Simulation summary

compound  symmetry  system  theory  remark  result  experiment
O₈SnSr₆  Fm-3m, cubic  -  MACE-MPA-0 (machine-learned potential)  -  energy of formation -2.69 eV/atom  -
BaCaZn2Ge2  P-3m1  -  DFT-PBEsol  doubtful  Drude plasma energy (along c) 1.173 eV; resistivity times mean free path, ρλ (along c) 124.0 10⁻¹⁶ Ω m²  -
InBiO4  P2/c  +3% biaxial strain in the (001) plane, other dimensions held  PET-OMAD-S (machine-learned potential)  -  energy relative to the unstrained cell 20.61 meV/atom; mean in-plane stress, positive in tension 7.736 GPa  -
As₂Cd₂PSbSi₂  C2, monoclinic  +2% uniaxial strain parallel to [010]  PET-MAD-S 1.6 (machine-learned potential)  -  volume 24.8 Å³/atom  -
AlO₄Ru  P2₁/c, monoclinic  -  DFT (LDA)  -  density of states within about 0.4 eV of the Fermi level 0.589 states/eV per atom; spin polarisation near the Fermi level -12.34 %; largest spin moment on one atom 0.416 μB  -
SeSnSr₂Te₃  Ama2, orthorhombic  -  DFT (r2SCAN)  -  mean electron mass 0.42 m_e  -
RhTa  P4/mmm, tetragonal  -  DFT (LDA)  without LO-TO splitting  top optical phonon 205 cm-1  -
BaSn₂Te₄Tl₂  C2/m, monoclinic  +3% uniaxial strain parallel to [010]  DFT (r2SCAN)  doubtful  mean electronic relative permittivity 12.16; long-wavelength refractive index (mean over directions) 3.487  -
HgMg₂STe₂  Imm2, orthorhombic  -  HISS  -  volume 30.1 Å³/atom  -
Mg₄SSeTe₂  P3m1, trigonal  -  DFT (r2SCAN)  -  density 3.332 g/cm³; mean distance to the nearest neighbour 2.605 Å; lattice constant a 4.350 Å; lattice constant c 14.10 Å; mean distance from the Mg site to its 4 nearest neighbours 2.663 Å  -
GaNi₄Zr  F-43m, cubic  -  optB88-vdW  -  computed band gap 0.00 eV  -
chalcopyrite AGS  -  -  DFT (LDA)  without LO-TO splitting  top optical phonon 362 cm-1  highest zone-centre phonon = 368 cm⁻¹ (a transverse E mode)